Calculated properties

According to PBEsol, LuBi(BO₃)₂ (P1̄, triclinic) has a formation energy from the elements of -2.51 eV atom⁻¹.

At the r²SCAN's harmonic phonons level, CaAl₂Se₄ (Cccm, orthorhombic) shows a zero-point correction to Eg from r2SCAN phonons, excluding lattice expansion of -158 meV and an electron–phonon band gap shift at 300 K from r2SCAN phonons, excluding thermal expansion of -317 meV.

According to r²SCAN+U, NiMnGeO4 (Imma) has a cell volume per atom of 10.6 Å³ per atom.

According to r2SCAN, ThGe₂O₆ (C2/m, monoclinic) has a calculated band gap of 4.34 eV.

According to HSE06, LuOI (P4/nmm, tetragonal) has a net spin moment of 0.00 μB per atom.

At the r2SCAN level, Pr3MgBi5 (P63/mcm) shows a formation energy from the elements of -0.78 eV atom⁻¹.

At the r2SCAN level, Cs₃YF₆ (P2₁/c, monoclinic) shows a cell volume per atom of 23.8 Å³ per atom. When Cs3YF6 (I4/mmm) is measured, the volume is 23.21 Å³/atom (diffraction).

At the r2SCAN level, LuYV₂O₈ (I4̄m2, tetragonal) shows a net spin moment of 0.00 μB per atom.

At the r2SCAN level, TlLaOSe (P3̄m1, trigonal) shows a formation energy from the elements of -2.28 eV atom⁻¹.

At the r2SCAN level, SrIr3Cu2 (P6/mmm) shows a cell volume per atom of 16.8 Å³ per atom.

According to PBEsol+DMFT at 600 K, orthorhombic perovskite CaCrO₃ (double counting: following, kelvin: 600) has a magnetic-ion contribution to the states at the poorer edge of that gap of 0.0 %.

At the the RPA on formation and cohesion (on PBEsol's orbitals) level, Co₂AlSi₂ (P3̄m1, trigonal) shows an atomisation energy per atom within the random phase approximation (RPA) of 4.52 eV atom⁻¹.

At the r2SCAN level, LiSr2OsO6 (I4/m) shows a largest local moment of 0.44 μ_B, a saturation magnetisation μ_0M_s of 0.10 T, a Fermi-level spin polarization magnitude of 99 % and an energetic preference for ferromagnetism over the lowest-lying alternative ordering of 15 meV per magnetic atom.

At the PBE level, Ga5As3Te3 (P1) shows a formation energy from the elements of -0.32 eV atom⁻¹.

According to r2SCAN, Ba₂Ce₂Mg₂N₅ (P3̄m1, trigonal) (remark: the magnetic order is undecided) has a largest local moment of 0.32 μ_B, a saturation magnetisation μ_0M_s of 0.05 T, a Fermi-level spin polarization magnitude of 75 % and an energetic preference for ferromagnetism over the lowest-lying alternative ordering of 0.0 meV per magnetic atom.

According to r2SCAN, ScZnGa (P6₃mc, hexagonal) has a cell volume per atom of 17.4 Å³ per atom.

According to r2SCAN, Hf₅Ga₃ (P6₃/mcm, hexagonal) has a net spin moment of 0.10 μB per atom.

At the HSE06 level, LaHfN₂F (I4/mcm, tetragonal) shows a net spin moment of 0.00 μB per atom.

According to r2SCAN, Sc₂Ni₂In (Cmmm, orthorhombic) has a shear modulus of 40 GPa and a tensile modulus of 105 GPa.

According to r2SCAN, Tc₃Al (Fm3̄m, cubic) has a shear modulus of 83 GPa and a tensile modulus of 226 GPa.

According to r²SCAN+rVV10, Cs2Au2ICl5 (I4mm) has a cell volume per atom of 31.6 Å³ per atom.

According to r²SCAN+rVV10, NpSb (Fm3̄m, cubic) has a largest local moment of 3.78 μ_B and a Fermi-level spin polarization magnitude of 50 %. Experimentally, NpSb (Fm-3m) has an ordered moment of 2.5 μB (NaCl type, for Np).

According to r²SCAN+U+rVV10, LiFeCl₄ (P2₁/c, monoclinic) has a net spin moment of 0.00 μB per atom.

At the PBE level, Cr2Re2Mn (I4/mmm) shows a B0 of 241 GPa.